DFT results

VSe2 [P-3m1], on the lattice of HfSe2; PBE+D3(BJ) (remark: without LO-TO splitting); highest phonon wavenumber at q = 0 (without LO–TO splitting) 237 cm^-1
CdSn2O3 [C2/m, monoclinic]; DFT-PBE; calculated Eg 1.08 eV
VP2O7 [P21, monoclinic], (100) biaxial strain, ε = +2.4%; DFT-HSE06; largest on-site spin moment 0.815 Bohr magnetons
TaO2 [Pa-3, cubic]; DFT-PBEsol; calculated Eg 0.00 eV; vs measured: TaO2 (P42/mnm): band gap = 0.3 eV (film, spectroscopic ellipsometry)
ordered ZnS0.5Se0.5 [P3m1, trigonal], (0001) biaxial strain, ε = +1%; DFT-PBEsol; strain component in the direction normal to (0001) -0.615 %
corundum V2O3 [R-3c], +3% shear strain between [0001] and [1-100]; DFT (LDA) (remark: doubtful); electronic DOS in a window of about ±0.2 eV centered on the Fermi energy 0.429 states/eV per atom; spin polarization near the Fermi level 6.90 %
alpha-AgF2 [Pbca], +2% biaxial strain in the (001) plane; r²SCAN+D3(BJ); volume 13.8 Å³ per atom; vs measured: unstrained AgF2 (Pbca): volume = 13.59 Å³/atom (diffraction)
IrNiGeSi [Pmc21, orthorhombic]; DFT-r2SCAN; electronic DOS in a window of about ±0.2 eV centered on the Fermi energy 0.312 states/eV per atom